With r²SCAN, we obtain for intermetallic ZrTi<sub>2</sub>Al [Cmcm] a shear modulus of 54.1 GPa, an E-modulus of 138 GPa, a Poisson's ratio of 0.28, a density ρ of 4.88 g/cm³, a modulus of hydrostatic compression of 102 GPa and a universal anisotropy of 0.43.
With r²SCAN, we obtain for intermetallic Sc<sub>3</sub>RhPt<sub>2</sub>Ga<sub>3</sub> [P-62m] a shear modulus of 45.5 GPa, an E-modulus of 122 GPa, a Poisson's ratio of 0.35, a density ρ of 9.11 g/cm³, a modulus of hydrostatic compression of 127 GPa and a universal anisotropy of 1.0.
With r2SCAN+rVV10, we obtain for C<sub>11</sub>H<sub>16</sub>NO<sub>5</sub>P [P2<sub>1</sub>] a shear modulus of 7.5 GPa, an E-modulus of 19.6 GPa, a Poisson's ratio of 0.30, a density ρ of 1.46 g/cm³, a modulus of hydrostatic compression of 14.2 GPa and a universal anisotropy of 2.3.
Calculations on ungemachite (K<sub>3</sub>Na<sub>8</sub>Fe(NO<sub>3</sub>)<sub>2</sub>(SO<sub>4</sub>)<sub>6</sub>·6H<sub>2</sub>O) with r2SCAN+U+rVV10 yield a shear modulus of 16.4 GPa, an E-modulus of 42.3 GPa, a Poisson's ratio of 0.29, a density ρ of 2.35 g/cm³, a modulus of hydrostatic compression of 34.4 GPa and a universal anisotropy of 0.28. When it is measured, the density is 2.287 g/cm³ (ungemachite, measured specific gravity).
Calculations on the silver hafnium nitride AgHf<sub>4</sub>N<sub>3</sub> [R-3m] with r²SCAN yield a shear modulus of 108 GPa, an E-modulus of 275 GPa, a Poisson's ratio of 0.27, a density ρ of 13 g/cm³, a modulus of hydrostatic compression of 197 GPa and a universal anisotropy of 0.45.
With r²SCAN, we obtain for CaOsO3 [Pnma] a shear modulus of 75.5 GPa, an E-modulus of 201 GPa, a Poisson's ratio of 0.33, a density ρ of 8.05 g/cm³, a modulus of hydrostatic compression of 197 GPa and a universal anisotropy of 1.0.
Calculations on GeNb<sub>2</sub>O<sub>6</sub> [R3] with r²SCAN yield a shear modulus of 46.3 GPa, an E-modulus of 112 GPa, a Poisson's ratio of 0.21, a density ρ of 4.79 g/cm³, a modulus of hydrostatic compression of 61.6 GPa and a universal anisotropy of 0.46.
Calculations on AuSc5Se4 [I4/m] with r²SCAN yield a shear modulus of 47.5 GPa, an E-modulus of 120 GPa, a Poisson's ratio of 0.26, a density ρ of 5.91 g/cm³, a modulus of hydrostatic compression of 82.6 GPa and a universal anisotropy of 0.80.
With r²SCAN, we obtain for SrHfPd2 [P4/mmm] a shear modulus of 32.9 GPa, an E-modulus of 87.1 GPa, a Poisson's ratio of 0.32, a density ρ of 9.17 g/cm³, a modulus of hydrostatic compression of 82.0 GPa and a universal anisotropy of 0.34.
With r2SCAN+rVV10, we obtain for GeSb<sub>2</sub>Te<sub>4</sub> (GST-124) [R3m] a shear modulus of 18.1 GPa, an E-modulus of 45.6 GPa, a Poisson's ratio of 0.26, a density ρ of 6.23 g/cm³, a modulus of hydrostatic compression of 30.5 GPa and a universal anisotropy of 0.74. Experimentally, GeSb2Te4 (stable, layered, R-3m) has a density of 6.467 g/cm³ (calculated from lattice parameters).
Calculations on the barium thulium zinc oxide Ba<sub>5</sub>Tm<sub>8</sub>Zn<sub>4</sub>O<sub>21</sub> [I4/m] with r²SCAN yield a shear modulus of 66.4 GPa, an E-modulus of 172 GPa, a Poisson's ratio of 0.29, a density ρ of 8.41 g/cm³, a modulus of hydrostatic compression of 138 GPa and a universal anisotropy of 0.65.
Calculations on the lanthanum yttrium ruthenium silicide LaYRu<sub>2</sub>Si<sub>4</sub> [Pm] with r²SCAN yield a shear modulus of 64.4 GPa, an E-modulus of 166 GPa, a Poisson's ratio of 0.29, a density ρ of 6.12 g/cm³, a modulus of hydrostatic compression of 131 GPa and a universal anisotropy of 0.70.
Calculations on SrAg4Bi [F-43m] with r²SCAN yield a shear modulus of 22.8 GPa, an E-modulus of 61.4 GPa, a Poisson's ratio of 0.35, a density ρ of 8.98 g/cm³, a modulus of hydrostatic compression of 66.4 GPa and a universal anisotropy of 0.12.
Calculations on Y4IrAu3 [P4/mmm] with r²SCAN yield a shear modulus of 33.7 GPa, an E-modulus of 91.2 GPa, a Poisson's ratio of 0.35, a density ρ of 10.6 g/cm³, a modulus of hydrostatic compression of 103 GPa and a universal anisotropy of 0.09.
Calculations on the gallium iridium oxide GaIrO<sub>4</sub> [I4<sub>1</sub>md] with r²SCAN yield a shear modulus of 106 GPa, an E-modulus of 277 GPa, a Poisson's ratio of 0.31, a density ρ of 8.75 g/cm³, a modulus of hydrostatic compression of 239 GPa and a universal anisotropy of 1.7.
With r²SCAN, we obtain for PdTe<sub>2</sub> (palladium ditelluride) [Pa-3] a shear modulus of 24.1 GPa, an E-modulus of 65.4 GPa, a Poisson's ratio of 0.36, a density ρ of 8.11 g/cm³, a modulus of hydrostatic compression of 76.0 GPa and a universal anisotropy of 0.03. Measurements on PdTe2 (CdI2 type, P-3m1) find a density of 8.29 g/cm³ (polycrystal). Measurements on PdTe2 (trigonal layered CdI2-type, P-3m1) find a bulk modulus of 62.9 GPa (powder, 300 K, high-pressure XRD).
With r²SCAN, we obtain for SrCa2Mg2Ga2 [R-3m] a shear modulus of 24.3 GPa, an E-modulus of 57.6 GPa, a Poisson's ratio of 0.19, a density ρ of 2.97 g/cm³, a modulus of hydrostatic compression of 29.5 GPa and a universal anisotropy of 0.32.
With r²SCAN, we obtain for Ti<sub>4</sub>GaC<sub>2</sub>Sb [P-6m2] a shear modulus of 96.7 GPa, an E-modulus of 238 GPa, a Poisson's ratio of 0.23, a density ρ of 5.92 g/cm³, a modulus of hydrostatic compression of 147 GPa and a universal anisotropy of 0.03.
With r²SCAN, we obtain for intermetallic CaHfZn<sub>2</sub> [P4/mmm] a shear modulus of 40.4 GPa, an E-modulus of 102 GPa, a Poisson's ratio of 0.26, a density ρ of 7.11 g/cm³, a modulus of hydrostatic compression of 70.3 GPa and a universal anisotropy of 1.1.
With r²SCAN, we obtain for the calcium cobalt rhodium arsenide CaCo<sub>3</sub>Rh<sub>3</sub>As<sub>4</sub> [P-6m2] a shear modulus of 75.2 GPa, an E-modulus of 195 GPa, a Poisson's ratio of 0.30, a density ρ of 8.55 g/cm³, a modulus of hydrostatic compression of 159 GPa and a universal anisotropy of 0.03.
Calculations on the silver tin selenide Ag<sub>4</sub>SnSe<sub>5</sub> [I4/m] with r²SCAN yield a shear modulus of 23.6 GPa, an E-modulus of 62.8 GPa, a Poisson's ratio of 0.33, a density ρ of 7.21 g/cm³, a modulus of hydrostatic compression of 61.7 GPa and a universal anisotropy of 0.61.
Calculations on PbSe<sub>2</sub> (lead diselenide) [I4/mcm] with r2SCAN+rVV10 yield a shear modulus of 22.4 GPa, an E-modulus of 59.1 GPa, a Poisson's ratio of 0.32, a density ρ of 7.56 g/cm³, a modulus of hydrostatic compression of 53.6 GPa and a universal anisotropy of 1.4.
Calculations on the tin antimonide Sn<sub>4</sub>Sb<sub>3</sub> [R-3m] with r2SCAN+rVV10 yield a shear modulus of 29.8 GPa, an E-modulus of 74.2 GPa, a Poisson's ratio of 0.24, a density ρ of 6.87 g/cm³, a modulus of hydrostatic compression of 48.3 GPa and a universal anisotropy of 0.72.
Calculations on the cesium zinc indium chloride CsZnInCl<sub>4</sub> [P2<sub>1</sub>/m] with r2SCAN+rVV10 yield a shear modulus of 6.0 GPa, an E-modulus of 16.2 GPa, a Poisson's ratio of 0.34, a density ρ of 3.65 g/cm³, a modulus of hydrostatic compression of 16.9 GPa and a universal anisotropy of 2.6.
With r²SCAN, we obtain for the titanium gallium carbide Ti<sub>3</sub>GaC [Cmmm] a shear modulus of 81.7 GPa, an E-modulus of 207 GPa, a Poisson's ratio of 0.27, a density ρ of 5.21 g/cm³, a modulus of hydrostatic compression of 148 GPa and a universal anisotropy of 0.50.
With r²SCAN, we obtain for MgCrTeO<sub>6</sub> [P-31c] a shear modulus of 109 GPa, an E-modulus of 274 GPa, a Poisson's ratio of 0.25, a density ρ of 5.43 g/cm³, a modulus of hydrostatic compression of 185 GPa and a universal anisotropy of 0.44.
Calculations on the zinc manganese tin oxide ZnMnSnO<sub>4</sub> [Imma] with r2SCAN+U yield a shear modulus of 62.6 GPa, an E-modulus of 165 GPa, a Poisson's ratio of 0.32, a density ρ of 5.96 g/cm³, a modulus of hydrostatic compression of 150 GPa and a universal anisotropy of 0.46.
Calculations on AgAlSeS [Cc] with r²SCAN yield a shear modulus of 19.1 GPa, an E-modulus of 52.0 GPa, a Poisson's ratio of 0.36, a density ρ of 4.47 g/cm³, a modulus of hydrostatic compression of 62.8 GPa and a universal anisotropy of 0.72.
Calculations on intermetallic RhZn<sub>5</sub> [Cmmm] with r²SCAN yield a shear modulus of 44.2 GPa, an E-modulus of 119 GPa, a Poisson's ratio of 0.34, a density ρ of 8.72 g/cm³, a modulus of hydrostatic compression of 127 GPa and a universal anisotropy of 2.5.
Calculations on pyroxmangite (MnSiO3) [P-1] with r2SCAN+U yield a shear modulus of 47.2 GPa, an E-modulus of 122 GPa, a Poisson's ratio of 0.29, a density ρ of 3.75 g/cm³, a modulus of hydrostatic compression of 96.7 GPa and a universal anisotropy of 0.47. Measurements on MnSiO3 (clinopyroxene P21/c) find a bulk modulus of 102 GPa. Measurements on MnSiO3 (rhodonite, triclinic, P-1) find a density of 3.72 g/cm³.
Calculations on the vanadium iridium germanide V<sub>6</sub>IrGe [Pm-3] with r²SCAN yield a shear modulus of 108 GPa, an E-modulus of 280 GPa, a Poisson's ratio of 0.29, a density ρ of 8.85 g/cm³, a modulus of hydrostatic compression of 224 GPa and a universal anisotropy of 0.13.
Calculations on the strontium nickel germanide SrNi<sub>2</sub>Ge<sub>2</sub> [I4/mmm] with r²SCAN yield a shear modulus of 39.0 GPa, an E-modulus of 99.0 GPa, a Poisson's ratio of 0.27, a density ρ of 6.52 g/cm³, a modulus of hydrostatic compression of 68.8 GPa and a universal anisotropy of 0.77.